DFT results

trigonal ordered InSe$_{0.75}$S$_{0.25}$ [P3m1, no. 156], neutral vacant Se site (site 2 of 3), 32-site supercell
functional: LDA
computed widest gap near the Fermi level: 0.342 eV
computed gap between filled and empty levels: 0.342 eV

GeBiSbTe4, 2D sheet
functional: PBE
electron affinity: 4.18 eV

tetragonal Mo$_4$AlS$_8$ [I$\bar{4}$m2, no. 119], Br replacing S (3-fold site), substitution level 1/16
functional: PBEsol
density of states within about 0.4 eV of the Fermi level: 0.475 states/eV per atom

monoclinic Ru$_3$Cu$_4$Al$_3$ [Pm, no. 6]
functional: r²SCAN
lattice constant a: 4.898 Å
lattice constant b: 4.152 Å
lattice constant c: 6.517 Å
β of the conventional cell: 104.2 °

cubic CaF$_2$
functional: PET-OMAD-S (machine-learned potential)
volume: 13.3 Å³ per atom
measured: volume 13.50 Å³/atom (100 K, diffraction)

palladium titanium molybdenum sulfide (PdTiMoS6) [Cm], substitutional antimony on the sulfur site (site 1 of 6), 1-in-30 replacement
functional: PBE+D3(BJ)
density of states within about 0.4 eV of the Fermi level: 0.299 states/eV per atom

FeCoNi, slab cut parallel to the (001) plane, roughly 12 angstroms thick, using the ordered phase's crystallographic axes, outermost iron atoms replaced by molybdenum
functional: PBE
work function: 4.90 eV

chalcopyrite CuGaSe$_2$ [I$\bar{4}$2d, no. 122], (110)-oriented surface, slab thickness = 3.9 Å
functional: vdW-DF2
remark: doubtful: it includes the strain energy of another functional's geometry
surface energy: 0.30 J/m²

trigonal ordered Cd$_{0.5}$Zn$_{0.5}$O [P3m1, no. 156], (11$\bar{2}$0)-oriented surface, slab thickness = 6.7 Å
functional: PBEsol
electron affinity: 4.94 eV

AgAuSn [I4mm], (100) surface, 3.7 Å film
functional: PBEsol
mean distance to the nearest neighbour: 2.756 Å
distance between the film's outermost nuclei: 1.872 Å
shortest distance between two atoms: 2.749 Å

orthorhombic Hf$_2$ZrNbN$_4$ [Cmmm, no. 65], Cl replacing N (next to 4 Hf, 1 Nb and 1 Zr), substitution level 1/16
functional: SevenNet-0 (machine-learned potential)
substitution energy: 2.96 eV

monoclinic ordered In$_{0.5}$Ga$_{0.5}$N [Pm, no. 6]
functional: SevenNet-0 (machine-learned potential)
volume: 13.8 Å³ per atom

trigonal ordered HgS$_{0.5}$Te$_{0.5}$ [P3m1, no. 156]
functional: PBE+D3(BJ)
computed gap between filled and empty levels: 0.000 eV

rhombohedral ordered Na$_{0.5}$Li$_{0.5}$TaO$_3$ [R3, no. 146]
functional: MACE-MPA-0 (machine-learned potential)
bulk modulus: 103 GPa

tetragonal Zr$_2$N [P4$_2$/mnm, no. 136], (100)-oriented surface, slab thickness = 8.1 Å
functional: SevenNet-0 (machine-learned potential)
surface energy: 1.69 J/m²

PtSe2, sheet
functional: LDA
electron affinity: 4.59 eV

rock-salt AlAs [Fm$\bar{3}$m, no. 225]
functional: PBE
density of states within about 0.2 eV of the Fermi level: 0.385 states/eV per atom
mean Fermi velocity: 7.378 10⁵ m/s

orthorhombic Ca$_8$Bi$_3$SbO$_2$ [Amm2, no. 38]
functional: SevenNet-0 (machine-learned potential)
formation energy: -1.56 eV per atom

monoclinic ordered Sn$_{0.5}$Ge$_{0.5}$Bi$_2$Te$_4$ [C2/m, no. 12], two-dimensional structure, layer count 2
functional: PBE0@PBE
electron affinity: 3.93 eV

hexagonal NbC [P6$_3$/mmc, no. 194], (10$\bar{1}$0)-oriented surface, slab thickness = 16.2 Å
functional: r²SCAN
surface energy: 2.64 J/m²
measured: NbC (Fm-3m): mean surface energy 2.35 J/m²

monoclinic ZrTaS$_4$ [P2/m, no. 10]
functional: PBE
density of states within about 0.2 eV of the Fermi level: 0.344 states/eV per atom

hexagonal HfGa [P$\bar{6}$m2, no. 187], (11$\bar{2}$0)-oriented surface, slab thickness = 9.4 Å
functional: RPBE
remark: doubtful: it includes the strain energy of another functional's geometry
surface energy: 1.27 J/m²

orthorhombic CSi$_7$ [Amm2, no. 38], As replacing C, substitution level 1/4
functional: PBEsol
lattice constant a: 3.717 Å
lattice constant b: 7.416 Å
lattice constant c: 10.44 Å
mean distance from the doped site to its 4 nearest neighbours: 2.491 Å
change in volume per atom: 3.944 %

trigonal ordered Ga$_{0.75}$Al$_{0.25}$N [P3m1, no. 156], O replacing N (site 3 of 4), substitution level 1/16
functional: MACE-MPA-0 (machine-learned potential)
substitution energy: -1.81 eV

Ti2Ni2SnSi [Pmn21]
functional: PBE
density of states within about 0.4 eV of the Fermi level: 0.665 states/eV per atom

triclinic ordered PbSe$_{0.5}$Te$_{0.5}$ [P$\bar{1}$, no. 2], (001)-oriented surface, slab thickness = 7.3 Å
functional: PET-OMat-S (machine-learned potential)
surface energy: 0.33 J/m²

SrCaSn [Pnma]
functional: PBEsol
lattice constant a: 8.302 Å
lattice constant b: 5.132 Å
lattice constant c: 9.517 Å
measured: a = 8.421, b = 5.168, c = 9.685 Å (diffraction, on the paper's own axes)

monoclinic Y$_2$Sc$_5$N$_7$ [C2/m, no. 12]
functional: PET-MAD-S 1.6+D3(BJ) (machine-learned potential)
bulk modulus: 178 GPa

orthorhombic ordered Sc$_{0.5}$In$_{0.5}$N [Pmm2, no. 25]
functional: WC
computed widest gap near the Fermi level: 1.341 eV
computed gap between filled and empty levels: 1.341 eV

Pt5S4Se6 [P1]
functional: MS2
remark: doubtful
density of states within about 0.4 eV of the Fermi level: 0.150 states/eV per atom

trigonal ordered In$_{0.25}$Ga$_{0.75}$As$_{0.5}$Sb$_{0.5}$ [P3m1, no. 156], (11$\bar{2}$0)-oriented surface, slab thickness = 8.6 Å
functional: PBEsol
computed band gap: 1.09 eV

L12 Pd$_3$Fe [Pm$\bar{3}$m, no. 221], neutral vacant Pd site, in the palladium-rich limit, using a cell of 32 atoms
functional: PET-OMat-S (machine-learned potential)
formation energy: 1.58 eV